DFT results

When Al4PAsSb2 (space group R3m, #160) is calculated with LDA, the mean atomic volume is 24.6 Å³ per atom. In the lab, unstrained La3AgSiS7 (P63) shows a volume of 22.67 Å³/atom (293 K, diffraction). We ran SevenNet-l3i5 (machine-learned potential) on La3AgSiS7 (space group P6_3, #173) (-1% biaxial strain in the (0001) plane) and found that its mean atomic volume is 22.9 Å³ per atom. We ran GGA-PBE on NbFeGe (space group Ima2, #46) and found that its mean atomic volume is 14.6 Å³ per atom. When WMo3S8 (space group Imm2) (+0.8% biaxial strain in the (010) plane) is calculated with PBE+D3(BJ), the mean atomic volume is 17.5 Å³ per atom. In the lab, SrSnO3 (Pnma) at ambient pressure shows a volume of 13.13 Å³/atom (diffraction). When strontium stannate (space group Pm-3m, #221) (at 20 GPa) is calculated with GGA-PBEsol, the mean atomic volume is 12.1 Å³ per atom. When SnSi7 (space group R3, #146) (at 3 GPa) is calculated with GGA-PBEsol, the mean atomic volume is 18.5 Å³ per atom. Measurements on SrRuO3 (Pnma) at ambient pressure find a volume of 12.08 Å³/atom (diffraction). When cubic SrRuO3 (space group Pm-3m) (at 5 GPa) is calculated with r²SCAN (remark: doubtful), the mean atomic volume is 12.0 Å³ per atom. We ran MACE-MPA-0 (machine-learned potential) on In3V3N8 (space group Pm) and found that its mean atomic volume is 14.9 Å³ per atom.